Computed values

GaAl2PAs2 (space group P3m1), (11-20) surface, 5.9 Å film by DFT (PBE) -> surface energy γ 0.77 J m⁻²
InAlSb2 (space group I-42d), Si substituting for Sb, 1 in 16 by DFT (PBEsol) (remark: doubtful) -> substitutional energy 0.97 eV
Ta2TiC3 (space group P-3m1), substitutional Ge impurity at the C site (next to 6 Ta), 1 of 12 replaced by DFT (PBEsol) -> a 3.163 angstrom, c-axis lattice parameter 7.718 angstrom, average distance from the dopant site to its 6 nearest neighbors 2.427 angstrom, volume change per atom 5.005 %
ZrSiO4 (space group I41/amd), (110) surface, 4.6 Å film by rigid-ion Morse (force field) -> surface energy γ 2.25 J m⁻²
LiAsSe2 (space group C2/m) by HSE06+D3(BJ) (remark: doubtful: the k-points may have missed a band edge, or a crossing of bands) -> calculated Eg 0.25 eV; vs experiment: LiAsSe2 (Cc): band gap = 1.11 eV (powder)
willemite-II Si3N4 (space group I-43d), substitutional Se impurity at the N site, 1 of 16 replaced by DFT (PBEsol) (remark: doubtful) -> net spin magnetisation per cell 0.480 Bohr magnetons, maximum site-projected spin moment 0.019 Bohr magnetons
3R-GaSe, neutral Ga on the Se site (site 1 of 2), biaxially strained by +2% in the (0001) plane, supercell of 28 atoms, selenium-rich by PBE+D3(BJ) -> formation energy E_f 3.94 eV
BNbO4 (space group I41/amd), neutral B monovacancy, 36-atom simulation cell, with respect to the elemental phases by DFT (PBE) -> formation energy E_f 10.70 eV
MoN (11-20) surface (space group P63/mmc), 7.0 Å thin film by r2SCAN meta-GGA -> surface energy γ 2.58 J m⁻²
AgCuAl2 (space group R3m) by r2SCAN meta-GGA (remark: doubtful) -> mean carrier speed at the Fermi energy 8.529 10⁵ m/s
SnBiSbTe4, 2D form by DFT (PBEsol) -> a 4.320 angstrom, unit-cell parameter b 7.502 angstrom, average nearest-neighbor distance ⟨dNN⟩ 3.028 angstrom, z_max − z_min of the atomic positions 11.11 angstrom, Bi–neighbour distance averaged over the 6 closest atoms 3.133 angstrom
Si7CGe6 (space group P1), neutral Si monovacancy (site 5 of 7), 28-atom host supercell by DFT (PBEsol) -> electronic DOS in a window of about ±0.4 eV centered on the Fermi energy 0.170 states/eV per atom
Mg2GeSiO6 (space group R3), In substituting for Ge, 1 in 4 by LAK -> net spin magnetisation per cell 1 Bohr magnetons, maximum site-projected spin moment 0.102 Bohr magnetons
Sn3S5Se (space group Cm), sheet, 2 layers by PBE+D3(BJ) -> energy of cleavage 0.34 J m⁻²
Ba4Zr2HfPbO12 (space group I4/mmm) by DFT (PBE) -> ΔH_mix relative to Ba2ZrPbO6 (P4/mmm) and Ba2ZrHfO6 (P4/mmm) -5.424 meV per atom
Ti2MoSi6 (001) surface (space group C222), 12.9 Å thin film by r2SCAN meta-GGA -> E_vac − EF 3.67 eV